| Formula | Space group | Case | Method | Remark | Result | measured |
|---|---|---|---|---|---|---|
| Mg4SSe2Te | I-42m | - | PBEsol | - | lowest ω_opt(Γ) (< 0 if imaginary) 67.67 cm-1 | - |
| SrCu2SnSb2 | No. 164 | - | PET-MAD-S 1.6 (machine-learned potential) | - | volume per atom 24.6 Å³/atom | - |
| HfNbCS | No. 186 | - | PBEsol+DMFT | - | largest screened d-shell local moment in the paramagnetic phase 0.106 Bohr magnetons; largest unscreened (instantaneous) d-shell local moment 1.683 Bohr magnetons; quasiparticle mass enhancement 1/Z 1.073 | - |
| MnPt2Sb | No. 139 | - | PBEsol | - | lowest ω_opt(Γ) (< 0 if imaginary) 66.00 cm-1 | - |
| Cu4ScInAl2S4Se4 | No. 5 | biaxially strained by +2% in the (100) plane | PBEsol | - | electron effective mass 0.15 m_0 | - |
| AgCu2SbSe4 | I-42m | - | PBEsol+D3(BJ) | doubtful: it includes the strain energy of another functional's geometry | formation enthalpy -0.02 eV per atom | - |
| AgC2N3 | Pnma | -2.4% biaxial strain in the (100) plane | r2SCAN | - | distance from nitrogen to the furthest atom in its first coordination sphere 1.287 Å; strain component in the direction normal to (100) 1.601 % | - |
| C2H4Sb4 | No. 14 | biaxially strained by -2% in the (010) plane | r²SCAN+D3(BJ) | - | distance from carbon to the furthest atom in its first coordination sphere 2.275 Å; strain component in the direction normal to (010) 1.364 % | - |
| Ca3Mn2N4 | No. 12 | without spin polarization | PBEsol | - | density of electronic states g(E) within roughly 0.4 eV on either side of the Fermi level 0.514 states/eV per atom; energy referenced to the solution from a ferromagnetic initial guess 3.78 meV per Mn atom | - |
| hexagonal Y2O3 | No. 164 | - | PBEsol | - | volume per atom 13.3 Å³/atom | Y2O3 (Ia-3): volume 15.07 Å³/atom (298 K, diffraction) |
| La2STeH2 | No. 164 | - | MVS | - | electron effective mass 0.40 m_0 | - |
| KIrS2 | P-3m1 | - | r²SCAN+D3(BJ) | - | formation enthalpy -0.95 eV per atom | - |